First-principles data

Crystal & Space group & System & Functional & Remark & Highest phonon wavenumber at q = 0 (without LO–TO splitting) [cm⁻¹] & measured \\
\hline
SbCrF6 & R-3 & - & DFT (PBEsol) & without LO-TO splitting & 556 & - \\
Ag2Cu2Co & P3m1 & under an applied pressure of 16 GPa & DFT (r2SCAN) & without LO-TO splitting & 290 & - \\
K4HgSb2 & R-3m & - & DFT (PBEsol) & without LO-TO splitting & 189 & - \\
CsCl-type CsBr & Pm-3m & - & DFT (r2SCAN) & without LO-TO splitting & 71 & highest zone-centre phonon = 76.39 cm⁻¹ (measured phonon dispersion) \\
MoRu & Pmma & - & DFT (PBEsol) & without LO-TO splitting & 214 & - \\
Ga2Te3 & R-3m & same cell size and shape as In2Te3 & rVV10 & without LO-TO splitting & 139 & - \\
LaO2 & C2/m & - & HSE12 & without LO-TO splitting & 966 & - \\
TiNi5 & Cmmm & -3% uniaxial strain along [001] & MACE-MPA-0 (machine-learned potential) & without LO-TO splitting & 270 & - \\
In2Si & C2/m & - & PET-OMAD-S (machine-learned potential) & without LO-TO splitting & 331 & - \\
CuAgCoBr4 & I-4 & +1.5% uniaxial strain along [110] & CHGNet 0.3.0 (machine-learned potential) & without LO-TO splitting & 172 & - \\
Ni2CoFe3 & Pmmm & - & MEAM (force field) & without LO-TO splitting & 272 & - \\
Al4P2AsSb & Amm2 & - & GFN1-xTB (tight binding) & without LO-TO splitting & 414 & - \\
V2MgS6 & C2/m & -1.5% isotropic strain within the (001) plane & DFT (PBEsol) & without LO-TO splitting & 541 & - \\
Pb2CsFrF6 & Fm-3m & -2.4% isotropic strain within the (111) plane & DFT (r2SCAN) & without LO-TO splitting & 436 & - \\
NiSbAs & P21/c & - & DFT (r2SCAN) & without LO-TO splitting & 263 & - \\
ZnCdTe2 & Pmc2_1 & applied [100]–[001] shear of +4.5% & DFT (PBEsol) & without LO-TO splitting & 180 & - \\